Calculated properties

formula, space group, system, experimental value, method, remark, result
SnI4, P-43m, -, "SnI4 (cubic, Pa-3): density 4.473 g/cm³ (273 K)", r²SCAN+D3(BJ), -, lattice constant a 6.155 Å; mass density 4.461 g/cm³; average nearest-neighbor distance 2.685 Å
PdAgCuIn, P3m1, -, -, PBEsol, -, lattice constant a 2.977 Å; lattice constant c 8.442 Å; mass density 10.06 g/cm³; average nearest-neighbor distance 2.682 Å
Zn₂STe, P3m1, -, -, PBE, -, lattice constant a 4.112 Å; lattice constant c 6.755 Å; mass density 4.875 g/cm³; average nearest-neighbor distance 2.443 Å; shortest S–neighbor distance in the first coordination shell 2.352 Å; distance from S to its farthest first-shell neighbor 2.467 Å
Ba₃MnIrO₆, R3̄c, -, -, PBE+U, -, lattice constant a 10.20 Å; lattice constant c 11.64 Å
SbNbF₈, C2/m, -, -, PBE+D3(BJ), -, "lattice constant a 8.978 Å; b 4.202 Å; mass density 4.070 g/cm³; average nearest-neighbor distance 1.972 Å; ∠(a, c) of the conventional cell 118.2 deg"
GdAlB₄, Cmmm, -, -, PBE+U, -, lattice constant a 7.380 Å; b 9.421 Å; lattice constant c 3.600 Å
MoP, P63/mmc, -1.5% uniaxial strain along [1-100], unstrained MoP (P-6m2): density 7.271 g/cm³ (X-ray), PBEsol, -, lattice constant a 3.171 Å; lattice constant c 12.79 Å; mass density 7.502 g/cm³; average nearest-neighbor distance 2.428 Å; shortest P–neighbor distance in the first coordination shell 2.424 Å; distance from P to its farthest first-shell neighbor 2.447 Å
LiHgB₂Si₂, P3̄m1, at 3 GPa, -, PBE, -, "lattice constant a 3.417 Å; lattice constant c 8.360 Å; mass density 5.604 g/cm³; average nearest-neighbor distance 2.262 Å; ⟨dNN⟩ (Hg site, 12-fold coordination) 3.216 Å"
Co10NiCu, P3m1, +1.6% biaxial strain in the (0001) plane, -, PBE, -, lattice constant a 2.542 Å; lattice constant c 24.22 Å; mass density 8.720 g/cm³; average nearest-neighbor distance 2.467 Å; shortest Ni–neighbor distance in the first coordination shell 2.496 Å; distance from Ni to its farthest first-shell neighbor 2.542 Å
Mn₂PBr, R3̄m, -, -, PBEsol, not the ground state, lattice constant a 3.617 Å; lattice constant c 17.31 Å; mass density 5.606 g/cm³; average nearest-neighbor distance 2.422 Å
Si₄CGe₃, Amm2, +3% uniaxial strain along [100], -, PBEsol, -, lattice constant a 3.821 Å; b 7.464 Å; lattice constant c 10.38 Å; mass density 3.841 g/cm³; average nearest-neighbor distance 2.169 Å; shortest Ge–neighbor distance in the first coordination shell 2.309 Å
Li₂NiW₂O₈, P1̄, +2% biaxial strain in the (010) plane, "Li2NiW2O8 (triclinic, P-1): a = 4.904, b = 5.597, c = 5.836 Å (300 K, powder XRD refinement, on the paper's own axes)", PBE, -, lattice constant a 5.054 Å; b 5.616 Å; lattice constant c 6.002 Å; mass density 6.674 g/cm³; average nearest-neighbor distance 1.903 Å; shortest W–neighbor distance in the first coordination shell 1.794 Å